First-principles data

Formula; Space group; Case; experiment; Functional; Remark; Result
CsCl-type AlCo; -; -; -; r²SCAN; -; "electronic density of states near the Fermi level (within about 0.2 eV) 0.344 states/eV per atom; average band velocity magnitude at EF 2.960 10⁵ m/s; intraband plasma frequency ωp (isotropic average) 3.799 eV; ⟨ρλ⟩ (orientational average) 19.67 10⁻¹⁶ Ω m²"
tetragonal Zn2MgS2Se; I-4m2; -; -; HSE06@PBE; -; computed bandgap 3.1 eV
hexagonal lithium arsenide Li3As; P63/mmc; +1% uniaxial deformation along [0001]; -; B3LYP; -; computed bandgap 1.9 eV
B2 ScCd; Pm-3m; -; -; SCAN; -; "electronic density of states near the Fermi level (within about 0.2 eV) 0.721 states/eV per atom; average band velocity magnitude at EF 4.691 10⁵ m/s"
cubic tantalum nickel silicide TaNiSi; F-43m; -; -; WC; -; "electronic density of states near the Fermi level (within about 0.2 eV) 0.734 states/eV per atom; average band velocity magnitude at EF 3.848 10⁵ m/s"
zinc-blende CdTe; F-43m; +1% biaxial strain in the (001) plane; unstrained CdTe (cubic, F-43m): density 5.86 g/cm³; GGA-PBEsol; -; "calculated density 5.787 g/cm3; nearest-neighbor distance averaged over all atoms 2.818 Å; minimum distance from Te to its nearest neighbors 2.818 Å; distance from Te to its farthest first-shell neighbor 2.818 Å; lattice strain Δd/d0 of the (001) planes -1.363 %"
tetragonal gallium aluminum nitride Ga2AlN3; I-4m2; (001)-plane biaxial strain: +1%; -; PET-MAD-S 1.6 (machine-learned potential); -; V/N 11 Å3/atom
NiAs-type SnIr; -; biaxially strained by +1.6% in the (0001) plane, cell otherwise fixed; -; GGA-PBEsol; -; "electronic density of states near the Fermi level (within about 0.2 eV) 0.433 states/eV per atom; average band velocity magnitude at EF 7.296 10⁵ m/s; intraband plasma frequency ωp (isotropic average) 6.153 eV; Drude ħω_p (ab-plane component) 6.645 eV; free-carrier plasma energy in the c direction 5.025 eV; ⟨ρλ⟩ (orientational average) 11.09 10⁻¹⁶ Ω m²"
Au; Fm-3m; -; shear modulus 27 GPa, Young's modulus 79 GPa (fcc, 293 K, annealed), C11 186 GPa (fcc), C12 157 GPa (fcc); GGA-PBE; -; "electronic density of states near the Fermi level (within about 0.2 eV) 0.292 states/eV per atom; average band velocity magnitude at EF 13.27 10⁵ m/s; Hill shear modulus 18.49 GPa; VRH-averaged elastic modulus E 53.13 GPa; elastic stiffness c11 154.8 GPa; elastic stiffness c12 133.1 GPa"
α-Zr; -; -; electron–phonon coupling constant 0.41 (hcp, by McMillan's formula, Coulomb pseudopotential taken as 0.13); GGA-PBEsol; doubtful; electron-phonon coupling constant λ 0.744
half-Heusler PtHfGe; -; -; -; GGA-PBEsol; -; "elastic stiffness c44 82.06 GPa; Voigt-Reuss-Hill Poisson ratio ν_VRH 0.324; polycrystalline longitudinal sound velocity 4.406 km s⁻¹; polycrystalline transverse sound velocity 2.250 km s⁻¹; Debye characteristic temperature from elastic data 281.1 K"
hexagonal Rh-Cu compound Rh3Cu; P-6m2; -; -; GGA-PBEsol; -; "⟨ρλ⟩ (orientational average) 5.239 10⁻¹⁶ Ω m²; basal-plane ρλ 5.127 10⁻¹⁶ Ω m²; ρλ along the c-axis 5.477 10⁻¹⁶ Ω m²; Voigt-Reuss-Hill Poisson ratio ν_VRH 0.318; polycrystalline longitudinal sound velocity 5.794 km s⁻¹; polycrystalline transverse sound velocity 2.991 km s⁻¹"
tetragonal NbTi2CN2; I4/mmm; -; -; PET-OMat-S (machine-learned potential); -; "elastic stiffness c44 123.6 GPa; Voigt-Reuss-Hill Poisson ratio ν_VRH 0.262; polycrystalline longitudinal sound velocity 8.809 km s⁻¹; polycrystalline transverse sound velocity 5.003 km s⁻¹; Debye characteristic temperature from elastic data 760.8 K"
SrGaGeH; P3m1; -; -; GGA-PBEsol; -; "elastic stiffness c33 65.22 GPa; elastic stiffness c44 42.31 GPa; Voigt-Reuss-Hill Poisson ratio ν_VRH 0.179; polycrystalline longitudinal sound velocity 4.593 km s⁻¹; polycrystalline transverse sound velocity 2.872 km s⁻¹; Debye characteristic temperature from elastic data 355.7 K"
CaZn2Sb2; P-3m1; at 3 GPa; -; GGA-PBEsol; -; "electronic density of states near the Fermi level (within about 0.2 eV) 0.051 states/eV per atom; elastic stiffness c11 106.6 GPa; elastic stiffness c12 50.16 GPa; elastic stiffness c13 40.33 GPa; elastic stiffness c33 92.24 GPa; elastic stiffness c44 -5.82 GPa"
hexagonal close-packed Zn; -; under 10 GPa; Zn (P63/mmc) at ambient pressure: plasma energy 10 eV, plasma energy 10.01 eV; GGA-PBEsol; -; "electronic density of states near the Fermi level (within about 0.2 eV) 0.217 states/eV per atom; average band velocity magnitude at EF 11.31 10⁵ m/s; intraband plasma frequency ωp (isotropic average) 8.362 eV; Drude ħω_p (ab-plane component) 7.548 eV; free-carrier plasma energy in the c direction 9.788 eV; ⟨ρλ⟩ (orientational average) 9.717 10⁻¹⁶ Ω m²"
rock salt MgO; -; (001)-plane biaxial strain: -1.5%; "unstrained MgO (Fm-3m): shear modulus 130.2 GPa (experimental value quoted from Sinogeikin and Bass), Young's modulus 305 GPa (ceramic); unstrained MgO (rock salt, Fm-3m): Poisson's ratio 0.18 (293 K)"; GGA-PBEsol; -; "Hill shear modulus 132.4 GPa; VRH-averaged elastic modulus E 315.5 GPa; strain energy per atom 4.586 meV per atom; ⟨σ∥⟩ (tension positive) -5.367 GPa; Voigt-Reuss-Hill Poisson ratio ν_VRH 0.192"
NbRuCo2; P4/mmm; -; -; SevenNet-l3i5 (machine-learned potential); -; "Hill shear modulus 38.88 GPa; VRH-averaged elastic modulus E 110.0 GPa; elastic stiffness c11 306.4 GPa; elastic stiffness c12 249.8 GPa; elastic stiffness c13 164.8 GPa; elastic stiffness c33 230.7 GPa"
epsilon-ZrH2; -; under 10 GPa; -; DFT-LDA; -; computed bandgap 0.0 eV
antifluorite Li2Te; Fm-3m; -; -; GGA-PBEsol; -; compression modulus 27 GPa
AlCu; P63/mmc; -; -; GGA-PBEsol; -; "elastic stiffness c13 79.87 GPa; elastic stiffness c33 255.5 GPa; elastic stiffness c44 50.96 GPa; intraband plasma frequency ωp (isotropic average) 6.247 eV; Drude ħω_p (ab-plane component) 6.149 eV; free-carrier plasma energy in the c direction 6.440 eV"
alpha-Ca; -; (111)-plane biaxial strain: -1%; -; GGA-PBEsol; -; "basal-plane ρλ 11.14 10⁻¹⁶ Ω m²; ρλ along the c-axis 13.08 10⁻¹⁶ Ω m²; strain energy per atom 1.015 meV per atom; ⟨σ∥⟩ (tension positive) -0.413 GPa"
RbLuS2; R-3m; -; -; GGA-PBEsol; -; ΔHf -1.9 eV atom⁻¹
stishovite (SiO2); -; -; optical gap 8.75 eV (single crystal, 290 K, optical absorption threshold); PW91; -; computed minimum direct band gap 5.398 eV